MACE-MPA-0 (machine-learned potential) run on Ga2Sc2P3N (I4/mmm, no. 139) finished: average volume per atom = 16.5 A^3/atom
DFT-PBEsol run on Sc2AlGaO6 (R3, no. 146) finished: average volume per atom = 10.2 A^3/atom
r²SCAN+D3(BJ) run on 1T-tantalum disulfide (P-3m1, no. 164) finished: average volume per atom = 19.3 A^3/atom [expt.: TaS2 (Fmm2): volume 35.06 Å³/atom (diffraction)]
DFT-PBEsol run on Al2PO5 (P-1, no. 2) finished: average volume per atom = 9.8 A^3/atom